First-principles data

## BaPtO₃ (No. 63), cell parameters taken from SrPtO₃
HSE06 results
computed smallest direct gap: 2.455 eV

## Al₄P₃Sb (No. 121), cell parameters taken from Ga₄P₃Sb
N12 results
computed smallest direct gap: 1.280 eV

## SiGe (No. 187), under biaxial strain of +1% in the (0001) plane
PBE0-1/3 results
computed smallest direct gap: 2.112 eV

## Ag₂Zn₂TeO₆ (No. 12), at 16 GPa
HSE06 results
computed smallest direct gap: 1.984 eV

## Ga₅Al₃TeSe₇ (No. 156)
r2SCAN+D3(BJ) results
computed smallest direct gap: 0.999 eV

## Hf₂ZrS₆ (No. 8)
HSE06 results
computed smallest direct gap: 1.974 eV

## InAl3P2Sb2 (R3m), +1.5% biaxial strain in the (0001) plane
r2SCAN0 results
computed smallest direct gap: 2.008 eV

## MgCd₃S₄ (No. 12)
LC-ωPBE results
computed smallest direct gap: 6.558 eV

## InGa2As3 (P63mc)
r2SCAN0 results
computed smallest direct gap: 1.500 eV

## CuBS2 (I-42d), +1% biaxial strain in the (110) plane
HSE03 results
computed smallest direct gap: 2.625 eV
measured: unstrained CuBS2 (I-42d): band gap 3.61 eV (powder, UV-Vis diffuse reflectance)

## AlSnTe3 (P-31m), +2% biaxial strain in the (0001) plane
RS-DDH results
computed smallest direct gap: 1.065 eV

## MgTe (No. 166)
DSH results
computed smallest direct gap: 3.663 eV
measured: MgTe (F-43m): band gap 3.67 eV (2 K)

## Sr₂OIBr (No. 46), under biaxial strain of +0.75% in the (100) plane
HSE06 results
computed smallest direct gap: 4.652 eV
energy relative to the unstrained cell: 0.408 meV/atom
mean in-plane stress, positive in tension: 0.279 GPa

## CdGa2O4 (P-42m)
r2SCAN results
computed smallest direct gap: 2.006 eV
measured: CdGa2O4 (Fd-3m): band gap 3.5 eV (powder, diffuse reflectance)

## Rb₂K₃AuO₂Te (No. 25), cell parameters taken from Rb₂K₃AgO₂Te
SCAN+rVV10 results
computed smallest direct gap: 1.472 eV

## SnGe₂SiO₈ (No. 65)
r2SCAN0 results
computed smallest direct gap: 5.076 eV

## PbHg₄S₄Se (No. 160), cell parameters taken from CdHg₄S₄Se
HSE06 results
computed smallest direct gap: 0.911 eV

## Sn₃PtS₇Te (No. 160)
Hartree-Fock results
computed smallest direct gap: 6.812 eV

## LiNbO3-type MgSiO₃, at 4.5 GPa
rMS-RPBEl results
computed smallest direct gap: 6.050 eV
measured: MgSiO3 (enstatite, Pbca) at ambient pressure: band gap 8.8 eV (300 K, normal-incidence specular reflectance)

## GaAlS₃ (No. 161)
rSCAN results
computed smallest direct gap: 2.160 eV

## WZ InP, [1-100] axis strained uniaxially by -0.75%
HSE06 results
computed smallest direct gap: 1.454 eV
energy relative to the unstrained cell: 0.481 meV/atom
uniaxial stress, positive in tension: -0.729 GPa
measured: InP (P63mc): band gap 1.42 eV (nanostructure, 300 K, photoluminescence)

## Cs4Li4Te3Se (I4mm)
HSE06 results
computed smallest direct gap: 3.127 eV

## ZnIn₂ZrN₄ (No. 82), cell parameters taken from ZnSc₂ZrN₄
PBEsol results
computed smallest direct gap: 1.827 eV

## AlB₄N₅ (No. 160), at 20 GPa
LAK results
computed smallest direct gap: 4.945 eV